rMS-RPBEl predicts that Nb3Si2 (P4/mbm, no. 127) has a density of states within about 0.4 eV of the Fermi energy of 0.564 states/eV per atom. PBEsol predicts that Mg2ZrPd (P4/mmm, no. 123) (remark: without LO-TO splitting) has a highest optical phonon frequency at Γ of 275 cm⁻¹. HSE06 gives Sc4HfTiIr6 (C2/m, no. 12) (biaxially strained by -1% in the (100) plane) an atomic volume of 16.2 A^3/atom. PBEsol gives MgGa5 (P-62m, no. 189) a lattice constant a of 5.190 angstrom, a cell parameter along the c axis of 4.654 angstrom, a mass per unit volume of 5.703 g/cm^3 and an average nearest-neighbor distance of 2.896 angstrom. PET-OMat-S (machine-learned potential) gives MnGaGe (P4/nmm, no. 129) (biaxially strained by -1.2% in the (100) plane) an E_strained − E_unstrained of 2.155 meV per atom and a half-trace of the in-plane stress tensor (compression negative) of -1.992 GPa. PBEsol gives Bi2PbSnO6 (R-3, no. 148) an orientationally averaged refractive index in the long-wavelength limit of 2.449. HSE06 gives LaY2LuO6 (P3m1) a θD from the mean sound velocity of 328.2 K. HISS+SOC predicts that Hf2ZrSeTe5 (P3m1, no. 156) (pressurized to 8 GPa) has a computed band gap Eg of 0.00 eV. PET-OMat-S (machine-learned potential) predicts that CaRuP (P4/nmm) has an atomic volume of 19.3 A^3/atom. PBEsol predicts that Cu2SiSe3 (Imm2, no. 44) has a lowest optical phonon frequency at Γ (imaginary shown as negative) of 51.62 cm⁻¹, a lattice thermal conductivity (κxx + κyy + κzz)/3 at 300 K of 6.111 W/m-K and a κl,avg (300 K, no isotope scattering) of 6.194 W/m-K. PBEsol predicts that half-Heusler TaIrGe (biaxially strained by +2.4% in the (110) plane) has an E_strained − E_unstrained of 19.69 meV per atom and a half-trace of the in-plane stress tensor (compression negative) of 7.420 GPa. HISS predicts that La2Rh2AlSi (P4mm, no. 99) has a computed band gap Eg of 0.00 eV. PBEsol predicts that SrAg6F8 (R-3, no. 148) (+3% [1-100] uniaxial strain, lateral dimensions fixed) has a lowest optical phonon frequency at Γ (imaginary shown as negative) of 38.66 cm⁻¹. vdW-DF-cx gives TiCu2Ga (P4/mmm, no. 123) a density of states within about 0.2 eV of the Fermi energy of 0.977 states/eV per atom and a mean Fermi speed of 3.196 10⁵ m/s. r²SCAN gives RuPt5 (Cmmm, no. 65) a lowest optical phonon frequency at Γ (imaginary shown as negative) of 96.35 cm⁻¹. In the lab, PbF2 (Fm-3m) shows a band gap of 5.84 eV (298 K, reflectance). r²SCAN gives lead(II) fluoride (Fm-3m, no. 225) a computed band gap Eg of 4.93 eV. r²SCAN predicts that La2Au3Cu (Pmm2) has a lattice constant a of 3.817 angstrom, a lattice constant b of 4.575 angstrom, a cell parameter along the c axis of 8.087 angstrom, a mass per unit volume of 10.96 g/cm^3 and an average nearest-neighbor distance of 2.818 angstrom. PBEsol predicts that wurtzite magnesium selenide (P63mc, no. 186) (+2.25% [1-100] uniaxial strain, lateral dimensions fixed) has a lowest optical phonon frequency at Γ (imaginary shown as negative) of 55.91 cm⁻¹. As measured, AlZr3 (Pm-3m) has a volume of 21.18 Å³/atom (diffraction). PBEsol gives D019 AlZr3 an atomic volume of 20.4 A^3/atom. r2SCAN+SOC gives Ag2SnH6 (P-3m1, no. 164) a density of states within about 0.2 eV of the Fermi energy of 0.104 states/eV per atom. r²SCAN predicts that CaTiPt2Al (I-4m2, no. 119) (remark: without LO-TO splitting) has a highest optical phonon frequency at Γ of 331 cm⁻¹. r²SCAN predicts that CuAuAgIn (P42/mmc) (on the lattice of PdAuAgIn) has a density of states within about 0.2 eV of the Fermi energy of 0.302 states/eV per atom. LDA gives Mg2ZnCd3O6 (P1) (remark: doubtful: it includes the strain energy of another functional's geometry) a ΔH_mix relative to MgZn2O3 (Cc) and MgCd2O3 (Cc) of 10.13 meV per atom. LDA (VWN) gives KLiMgSe2 (I-4m2, no. 119) a computed minimum direct band gap of 2.425 eV.